## hexagonal close-packed Y
DFT (LDA) results
atomic volume: 30 A^3/atom
expt.: volume 33.18 Å³/atom (diffraction)

## wurtzite CdTe (space group P6$_{3}$mc)
DFT (r2SCAN) results
atomic volume: 35 A^3/atom
expt.: CdTe (F-43m): volume 34.01 Å³/atom (diffraction)

## GaAl3O6 (space group Cm), -0.75% biaxial strain in the (001) plane
PET-MAD-S 1.6 (machine-learned potential) results
strain energy E$_{s}$: 1.381 meV/atom
average in-plane stress (tensile positive): -3.069 GPa

## NaI (sodium iodide) (space group I4$_{1}$/amd)
PBE+D3(BJ) results
volumetric mass density: 3.567 g/cm^3
average distance from each atom to its closest neighbor: 3.098 Å
a-axis lattice constant: 4.381 Å
cell length c: 14.55 Å
minimum Na–neighbor distance d$_{min}$: 3.098 Å
expt.: NaI (Fm-3m): density 3.67 g/cm³ (undoped)

## Al$_{2}$ZnP$_{2}$I$_{2}$ (space group R3m), P = 4 GPa
rVV10 results
a-axis lattice constant: 3.852 Å
cell length c: 80.60 Å
volumetric mass density: 4.186 g/cm^3
average distance from each atom to its closest neighbor: 2.517 Å
minimum distance from Al to its nearest neighbors: 2.307 Å
longest Al bond length in the first coordination shell: 2.911 Å

## Cs2AuPBr6 (space group P4/mmm)
optB86b-vdW results
remark: doubtful: the k-mesh, or the interpolation on it, may be too coarse
N(E) within ~0.2 eV of E$_{F}$: 0.143 states/eV per atom

## TeMoO$_{6}$ (space group P4/mbm)
PET-OMat-S (machine-learned potential) results
atomic volume: 13 A^3/atom

## Ga4TeSe2S (space group Cm)
DFT (PBEsol) results
hole eff. mass (directional harmonic avg.): 0.280 m₀

## HfSn5N8 (space group F-43m), on the lattice of GeSn5N8
DFT (PBEsol) results
average distance from each atom to its closest neighbor: 2.083 Å
⟨d$_{NN}$⟩ (Hf site, 4-fold coordination): 2.039 Å

## LaZn2Pt3 (space group Cmmm), -0.8% uniaxial strain along [010]
DFT (PBE) results
atomic volume: 19 A^3/atom

## Mg$_{3}$HgS$_{2}$Se$_{2}$ (space group Cmm2)
HSE06@PBE results
calculated smallest valence-to-conduction band gap at the same k-point: 2.485 eV

## Ga5AlP6 (space group P3m1), -1% uniaxial strain along [1-100]
GFN1-xTB (tight binding) results
atomic volume: 22 A^3/atom

## corundum-type Tl$_{2}$O$_{3}$
DFT (LDA) results
remark: doubtful
Voigt–Reuss–Hill shear modulus: 37.64 GPa
aggregate Young's modulus Y (VRH): 103.0 GPa
C$_{11}$: 228.2 GPa
C$_{12}$: 141.7 GPa
C$_{13}$: 93.56 GPa
C$_{33}$: 134.9 GPa

## Co2Cu2InGa (space group P-6m2)
PET-OMat-S (machine-learned potential) results
ΔH$_{f}$: 0.1 eV atom⁻¹

## Al$_{2}$Ga$_{3}$AsSb$_{4}$ (space group Imm2), [100], [001] shear strain component = +4.5%
PBE0 results
remark: doubtful: the step to a band edge, which was taken from another method's bands, may not hold here
calculated smallest valence-to-conduction band gap at the same k-point: 1.486 eV

## SrPbHf$_{2}$O$_{6}$ (strontium lead hafnium oxide) (space group P4/mmm), lattice parameters set to SrCaHf$_{2}$O$_{6}$ values
DFT (LDA) results
calculated smallest valence-to-conduction band gap at the same k-point: 3.398 eV